Computed values

Calculations on the (11-20) surface of Co2PtTe6 (P-31m) (13.4 Å film) with HISS (remark: doubtful: it includes the strain energy of another functional's geometry) yield a surface energy γ of 0.9 J/m².
With r²SCAN, we obtain for ErTiGe (P4/nmm) a DOS near E_F (about ±0.2 eV) of 1.990 states/eV per atom, a near-E_F spin polarization of -82.99 % and a maximum atom-resolved spin moment of 2.586 μ_B. When it is measured, the ordered moment is 8.6 μB (for Er, 2 K, neutron powder diffraction).
With HSE06, we obtain for substitutional Hf on the Lu site in M'-LuTaO4 (No. 13) (1-in-4 replacement) (remark: doubtful: it includes the strain energy of another functional's geometry) a ΔE_sub of 1.9 eV.
With r²SCAN, we obtain for substitutional Zn on the Fe site in Sr3Fe2GaO9 (No. 164) (1-in-6 replacement) a ΔE_sub of 2.2 eV.